According to PBEsol, rock-salt calcium telluride has a hole mass (harmonic mean over directions) of 0.318 m_e.

At the PBE level, trigonal GaAlBP3 [P3m1, #156] shows a density of 3.128 g/cm³, a mean distance to the nearest neighbour of 2.182 Å, a lattice constant a of 3.652 Å, a lattice constant c of 18.42 Å and a mean distance from the P site to its first shell of neighbours of 2.248 Å.

At the PET-MAD-S 1.6 (machine-learned potential) level, trigonal In5YN6 [P31m, #157] (remark: without LO-TO splitting) shows a highest zone-center phonon of 567 cm⁻¹.

At the SevenNet-l3i5 (machine-learned potential) level, hexagonal CoPdGe [P-62m, #189] shows an elastic constant C44 of 51.78 GPa.

At the PBEsol level, alpha′-Ag3In [Pm-3m] shows a lowest optical phonon at the zone centre (negative if imaginary) of 97.22 cm⁻¹.

At the HSEsol level, rhombohedral CuGaCr2Se6 [R3, #146] (+1% uniaxial strain along [0001], other dimensions held) shows a magnetic moment of 0.45 μB per atom.

At the PBE level, trigonal MgZnO2 [P3m1, #156] shows a lattice constant a of 3.300 Å, a lattice constant c of 5.208 Å, a density of 4.114 g/cm³, a mean distance to the nearest neighbour of 1.996 Å, a shortest distance from Zn to its first shell of neighbours of 2.009 Å and a longest distance from Zn to its first shell of neighbours of 2.010 Å.

At the PBE level, Sn2Si3Ge5 [R3m] (-1.5% uniaxial strain along [1-100]) shows a density of states within about 0.2 eV of the Fermi level of 0.070 states/eV per atom, an energy relative to the unstrained cell of 1.796 meV/atom and a uniaxial stress, positive in tension of -1.417 GPa.

At the RPBE level, rock-salt hafnium nitride shows a volume of 11.9 Å³ per atom. Experimentally, it has a volume of 11.53 Å³/atom (diffraction).

At the GLLB-SC level, monoclinic GeSi2N4 [Pm, #6] shows a calculated band gap of 5.47 eV.

At the PBE level, GaN (gallium nitride) shows a volume of 11.9 Å³ per atom. When it is measured, the volume is 11.52 Å³/atom (diffraction).

At the PBEsol level, eta-Cu2In [P63/mmc, #194] shows a formation energy of 0.07 eV per atom. In experiments on it, the formation enthalpy is -24 kJ/mol (η).

According to PBE+D2, InB3N4 [P-6m2] has a calculated band gap of 0.00 eV.

According to PET-OMat-S (machine-learned potential), cubic SnTe2 (tin ditelluride) [Fd-3m, #227] has a volume of 33.2 Å³ per atom.

According to LDA, hexagonal FeZnO2 [P-6m2, #187] (remark: not the ground state) has a magnetic moment of 1.00 μB per atom.

At the PBE level, orthorhombic In2ClBr [Amm2, #38] (on the lattice of Li2ClBr) shows a density of states within about 0.2 eV of the Fermi level of 0.194 states/eV per atom and a mean Fermi velocity of 4.201 10⁵ m/s.

At the PBE level, hexagonal Ca2CuS3 [P-6, #174] shows a density of states within about 0.2 eV of the Fermi level of 0.668 states/eV per atom, a spin polarisation near the Fermi level of -38.23 % and a largest spin moment on one atom of 0.326 μB.

At the r2SCAN level, PbTi2VO7 [P21/m] shows a largest spin moment on one atom of 1.040 μB.

At the SevenNet-l3i5 (machine-learned potential) level, matlockite (PbFCl) (remark: without LO-TO splitting) shows a highest zone-center phonon of 261 cm⁻¹.

According to GFN1-xTB (tight binding), MoSSe [P-6m2] (-2.25% biaxial strain in the (0001) plane, other dimensions held) (remark: doubtful: it relaxed to a cell whose proportions differ from the given one's by over 8%) has a hole mass (harmonic mean over directions) of 1.522 m_e, an energy relative to the unstrained cell of 10.70 meV/atom and a mean in-plane stress, positive in tension of -4.188 GPa.

According to LDA, orthorhombic AgIn4 [Ccce, #68] has a density of states within about 0.2 eV of the Fermi level of 0.416 states/eV per atom.

At the PBE+U level, orthorhombic RbFeRhF6 [Imma, #74] shows a largest spin moment on one atom of 3.790 μB.

At the PBE+D3(BJ) level, monoclinic SiS2 (silicon disulfide) [P21/c, #14] (+1.5% biaxial strain in the (100) plane) shows a lattice constant a of 6.129 Å, a lattice constant b of 7.826 Å, a lattice constant c of 5.912 Å, a density of 2.228 g/cm³, a mean distance to the nearest neighbour of 2.141 Å and a shortest distance from S to its first shell of neighbours of 2.139 Å. Measurements on unstrained SiS2 (Ibam) find a density of 2020 kg/m³, or 2.02 g/cm³ (298 K).

At the r²SCAN+rVV10 level, monoclinic Co6Pd [C2/m, #12] (-3% biaxial strain in the (100) plane) shows a calculated band gap of 0.00 eV.